Calculated properties

wurtzite SnC was studied in WC (remark: doubtful: it includes the strain energy of another functional's geometry), where its ΔH_f equals 0.79 eV atom⁻¹.

Within LAK, B11 TiAg in P4/nmm, #129 (+0.8% strain applied along the [110] axis) is found to have an electronic DOS in a window of about ±0.2 eV centered on the Fermi energy of 0.364 states/eV per atom.

Fe2 Na2 O1 Se2 in I4/mmm, #139 (moments aligned ↑↑↓↓) was studied in DFT-r2SCAN, where its electronic DOS in a window of about ±0.4 eV centered on the Fermi energy equals 0.300 states/eV per atom, its maximum spin magnetic moment on a single atom equals 3.508 Bohr magnetons and its energy relative to the FM-initialized state equals -3.647 meV per Fe atom. As measured, Fe2 Na2 O1 Se2 (I4/mmm) has an ordered moment of 3 μB (powder, for Fe, 57Fe Mössbauer hyperfine field extrapolated to 0 K).

the Lu-Y-Al compound LuYAl₆ in P4/mmm, #123 was studied in PET-OMAD-S (machine-learned potential), where its cell volume per atom equals 18.5 Å3/atom.

LaCrC₂ (lanthanum chromium carbide) in Amm2, #38 (under an applied pressure of 8 GPa) was studied in DFT-PBEsol, where its mean Fermi speed equals 2.017 10⁵ m/s, its spin polarization near the Fermi level equals -4.06 %, its maximum spin magnetic moment on a single atom equals 1.291 Bohr magnetons, its E_MCA (positive: easy axis, negative: easy plane) equals -0.026 meV per atom, its magnetocrystalline anisotropy energy per unit volume (positive values favor an easy axis) equals -0.305 MJ/m³ and its orbital moment m_orb of the most strongly magnetic element equals -0.008 Bohr magnetons.

Within DFT-r2SCAN, Ir3 Se2 Te4 in C2/m, #12 (+1.5% strain along the [100] axis, no transverse cell relaxation) is found to have an average nearest-neighbor distance of 2.589 Å, a distance from tellurium to the closest atom in its first coordination shell of 2.619 Å and a distance from Te to its farthest first-shell neighbor of 2.885 Å.

Within PET-OMat-S (machine-learned potential), LaCoH₅ (lanthanum cobalt hydride) in Immm, #71 (under an applied pressure of 8 GPa) is found to have a cell volume per atom of 8.1 Å3/atom.

Within DFT-r2SCAN, Cu3Au-type VPt₃ (biaxially strained by +3% in the (001) plane, cell otherwise fixed) (remark: doubtful) is found to have a mean Fermi speed of 2.853 10⁵ m/s.

Within DFT-PBEsol, LaCmBr₃Cl₃ in P6̄, #174 (-1.5% strain applied along the [112̄0] axis) is found to have a maximum spin magnetic moment on a single atom of 6.729 Bohr magnetons, a ΔE vs. the undeformed cell of 0.767 meV per atom and a stress along the uniaxial loading direction (positive for tension) of -0.519 GPa.

Within DFT-HSE06, ordered In₀.₂Ga₀.₈As₀.₂P₀.₂Sb₀.₆ in P1, #1 is found to have a calculated energy band gap of 0.65 eV.

C₃H₉ClSi in P2₁/m, #11 (under an applied pressure of 4 GPa) was studied in r2SCAN+D3(BJ), where its cell volume per atom equals 8.6 Å3/atom.

Within BEEF-vdW, As3 Ca3 Mg6 N1 Sb2 in P31m, #157 is found to have an effective mass of electrons of 0.17 m_e.

the U-Pt-Cd compound UPt₄Cd in F4̄3m, #216 was studied in PBEsol+SOC (remark: not the ground state), where its electronic DOS in a window of about ±0.2 eV centered on the Fermi energy equals 1.312 states/eV per atom, its maximum spin magnetic moment on a single atom equals 1.014 Bohr magnetons and its magnitude of the largest atomic orbital magnetic moment equals 1.835 Bohr magnetons.

NbMoCo in Cm (I4mm order) was studied in DFT (LDA), where its electronic DOS in a window of about ±0.4 eV centered on the Fermi energy equals 0.973 states/eV per atom.

kotulskite (PdTe) in P6₃/mmc, #194 (shear strain of +1.12% between the [11̄00] and [0001] directions) was studied in DFT-r2SCAN, where its electronic DOS in a window of about ±0.2 eV centered on the Fermi energy equals 0.503 states/eV per atom, its mean Fermi speed equals 5.905 10⁵ m/s, its ΔE vs. the undeformed cell equals 0.143 meV per atom and its tangential stress equals 0.185 GPa.

Within DFT-r2SCAN, Cu2HfSSe2 in C2/m is found to have an effective mass of electrons of 0.93 m_e.

Within TM, Bi1 Nb4 Sb3 Si4 in I4mm, #107 is found to have an electronic DOS in a window of about ±0.4 eV centered on the Fermi energy of 0.241 states/eV per atom.

the Cr-Mn compound CrMn₃ in Pm3̄m, #221 was studied in DFT-PBEsol, where its stiffness matrix element C44 equals 164.6 GPa, its Poisson's ratio ν_H in the Hill approximation equals 0.334, its isotropic aggregate V_P equals 7.259 km/s, its polycrystalline transverse sound velocity equals 3.628 km/s and its Debye temperature from elastic constants equals 551.7 K.

epsilon-Co in P4₁32, #213 (biaxially strained by -1.5% in the (110) plane) was studied in EAM (force field), where its cell volume per atom equals 11.4 Å3/atom. In experiments on unstrained Co (Fm-3m), the volume is 11.13 Å³/atom (diffraction).

ordered BaCl₁.₅Br₀.₅ in P3̄m1, #164 was studied in DFT-PBEsol, where its stiffness matrix element C44 equals 14.89 GPa.

Co2 S2 Se1 Sn1 in C2/m, #12 was studied in DFT-r2SCAN, where its electronic DOS in a window of about ±0.4 eV centered on the Fermi energy equals 0.485 states/eV per atom.

AmOCl in P4/nmm (+0.75% uniaxial strain along [110]) was studied in DFT-HSE06, where its total magnetic moment per atom equals 2.00 Bohr magnetons per atom.

the Fe-Ir-Ni compound Fe₃Ir₂Ni₅ in P3m1, #156 was studied in v2-sregTM, where its total magnetic moment per atom equals 1.13 Bohr magnetons per atom.

Within HSE12s, SnGe3P4 in Pm (remark: doubtful: it includes the strain energy of another functional's geometry) is found to have a ΔE vs. C2/m order of 5.143 meV per atom.

K₂V₆O₁₃ (potassium vanadium oxide) in C2/m, #12 was studied in PBE+U, where its cell volume per atom equals 12.8 Å3/atom.

Zr4CuAl in P4/mmm was studied in optB88-vdW, where its electronic DOS in a window of about ±0.2 eV centered on the Fermi energy equals 0.819 states/eV per atom.

ordered Cu₃VS₂Te₀.₅Se₁.₅ in Cm, #8 (biaxially strained by -0.5% in the (001) plane) was studied in DFT-r2SCAN, where its cell volume per atom equals 20.9 Å3/atom.

Within SevenNet-0 (machine-learned potential), Fe₆GaGe (iron gallium germanide) in P4/mmm, #123 (biaxially strained by +3% in the (001) plane) is found to have a ΔE vs. the undeformed cell of 9.100 meV per atom and a mean in-plane normal stress in the tension-positive convention of 3.870 GPa.

Within DFT-PBEsol, Pb1 S1 Se1 Zn1 in R3m, #160 is found to have a mass per unit volume of 7.263 g/cm³, an average nearest-neighbor distance of 2.662 Å, a unit-cell parameter a of 3.888 Å and a ⟨d_NN⟩ (Zn site, 6-fold coordination) of 2.644 Å.

La₂CoPt₃Ge₄ (lanthanum cobalt platinum germanide) in P4̄m2, #115 (non-spin-polarized) was studied in DFT-r2SCAN (remark: doubtful: it includes the strain energy of another functional's geometry), where its ΔE vs. the FM-initialized calculation equals 372.7 meV per Co atom.

Within r2SCAN+SOC, HfNbInC (hafnium niobium indium carbide) in P3̄m1, #164 is found to have a ΔH_f of -0.70 eV atom⁻¹.

Within DFT-HSE06, Ag2SiSe3 in Cc is found to have a ΔH_f of -0.38 eV atom⁻¹.